DFT results

1. Lu₄Ba₃O₉ [R32], strained +1.8% in shear between [11-20] and [1-100]: DFT-PBEsol theoretical lowest direct bandgap 3.148 eV; vs experiment: unstrained Lu4Ba3O9 (R3): band gap = 5.64 eV (powder, diffuse reflectance)
2. Zn₂SrGe₂ [P-3m1]: DFT-HSE06 volume 23.2 A^3/atom
3. GaInCu₂Se₃S [P1]: DFT-r2SCAN volume 22.3 A^3/atom
4. SnCuAu₂ [P4/mmm]: DFT-HSE06 lowest zone-center optical phonon frequency (negative if imaginary) 35.02 cm⁻¹